PbSnAs2 (R3m) by r2SCAN+rVV10 → average volume per atom 25.0 A^3/atom
Mg4Ta2O9 (P3) by SevenNet-l3i5 (machine-learned potential) (remark: without LO-TO splitting) → maximum zone-center phonon frequency (no LO-TO splitting) 819 cm⁻¹ [expt.: Mg4Ta2O9 (P-3c1): highest zone-centre phonon = 823 cm⁻¹ (powder, 84 K, Raman scattering)]
Mn3Pt (P-4m2), +4.5% biaxial strain in the (100) plane, other dimensions held by MS-B86bl → N(E) within ~0.4 eV of E_F 0.624 states/eV per atom, maximum spin magnetic moment on a single atom 3.606 Bohr magnetons [expt.: unstrained Mn3Pt (phase not stated): ordered moment = 3 μB (for Mn, 77 K, atomically ordered)]
InAuS2 (P4_2/m) by PBEsol (remark: doubtful: it relaxed to a cell whose proportions differ from the given one's by over 8%) → θ_D from elastic constants 102.7 K